Formula	Space group	Case	Functional	Remark	Result	experiment
zirconium indium nitride ZrInN2	P4/nmm	(2,2) superlattice	PBEsol	-	phonon-limited basal-plane resistivity at 300 K 19.56 μΩ-cm; 300 K lattice-scattering resistivity along c 106.7 μΩ-cm; electron-phonon coupling parameter 0.561; mean free path of electrons at 300 K 12.23 nm	-
AlSb	F-43m	+1.5% biaxial strain in the (110) plane	PBEsol	-	volume 29.8 A^3/atom	unstrained AlSb (F-43m): volume = 28.86 Å³/atom (diffraction)
Na2HgO2	I4/mmm	at 7.5 GPa	rev-vdW-DF2	-	calculated minimum vertical band gap 1.522 eV	-
tantalum tungsten molybdenum nitride TaWMoN3	P3m1	-	r2SCAN	-	B0 370 GPa	-
c-boron phosphide	-	ε_biax = +1.5% in the (110) plane	GFN1-xTB (tight binding)	-	volume 12.3 A^3/atom	unstrained BP (F-43m): volume = 11.77 Å³/atom (diffraction)
intermetallic CoRhAl3	P3m1	-	PBEsol	-	B0 153 GPa	-
intermetallic LaZn	Pm-3m	-	PBEsol	-	B0 53 GPa	-
AlNb2C MAX phase	P63/mmc	pressure: 4 GPa	PBEsol	-	volume strain εV -2.041 %	-
AlBNAs	R3m	uniaxial strain ε = -3% along [0001]	SCAN	-	volume 12.0 A^3/atom	-
dolomite (MgCaC2O6)	-	-	PBE	doubtful	direction-averaged hole mass mh (harmonic mean) 4.232 m₀	-
epsilon-TiH2	I4/mmm	-	PBEsol	-	softest optical mode frequency at q = 0 (negative if unstable) 1144 cm-1	-
yttrium scandium aluminum nitride YScAlN3	P3m1	ε_biax = -1% in the (0001) plane	PBEsol	-	volume 11.1 A^3/atom	-